Computed values

compound; symmetry; case; functional; remark; computed lowest direct bandgap [eV]; measured
GeSi₃; Imm2, no. 44; +1.5% biaxial strain parallel to (010); GW (G₀W₀@PBE); -; 1.038; -
SnGeO4; Pmn21; -; PBE0@PBE; -; 3.514; -
lithium phosphate (Li₃PO₄); Pnma, no. 62; -; HSE06; -; 7.815; optical gap 8.37 eV (single crystal, 78 K, optical absorption edge at K = 100 cm-1)
double perovskite Cs₂CuBiCl₆; Fm3̄m, no. 225; external pressure of 8 GPa; HSE06; -; 3.253; -
HfSeTe; -; 2D form; HSE06; -; 1.252; -
sodium tetrathiostannate (Na₄SnS₄); P4̄2₁c, no. 114; uniaxially strained by -1% along [110]; HSE06@PBE; -; 3.039; -
TaNbO₅; Pmc2₁, no. 26; uniaxially strained by -1.5% along [100]; PBE; -; 1.788; -
cristobalite-type boron arsenate; -; +1.5% biaxial strain parallel to (110); BLYP; -; 4.960; -
In₆PAs₄Sb; R3, no. 146; -; HSE06; -; 0.295; -
InGaN₂; P3m1, no. 156; -; GW (G₀W₀@PBE); -; 0.769; In0.5Ga0.5N (alloy, wurtzite, P63mc): band gap 1.75 eV (film, 295 K, optical absorption)
zinc blende gallium antimonide; F4̄3m, no. 216; -; PBEsol0; -; 0.844; band gap 0.68 eV (sphalerite, 298 K)
AgInAsCl; I2₁2₁2₁, no. 24; -2% biaxial strain parallel to (001); PBE; doubtful: the gap is so narrow that the bands may be crossed or inverted; 0.317; -